YbNi4P2 (P42/mnm): calculated and measured properties

### Lattice constant c
| source | value | notes |
|---|---|---|
| r2SCAN | 3.537 Å | calculated |
| experiment | 3.589 Å | powder X-ray diffraction |
| experiment | 3.588 Å | tetragonal ZrFe4Si2 type, 300 K, powder X-ray diffraction |

### Volume
| source | value | notes |
|---|---|---|
| MACE-MPA-0 (machine-learned potential) | 12.77 Å³/atom | calculated |
| r2SCAN | 12.53 Å³/atom | calculated |
| PBEsol | 12.31 Å³/atom | calculated |
| experiment | 12.75 Å³/atom | diffraction |

### Band gap
| source | value | notes |
|---|---|---|
| PBEsol | 0.00 eV | calculated |
| r2SCAN | 0.00 eV | calculated |
| HSE06 | 0.00 eV | calculated |
| r2SCAN+rVV10 | 0.00 eV | calculated |
| experiment | 0 eV | metallic, no gap |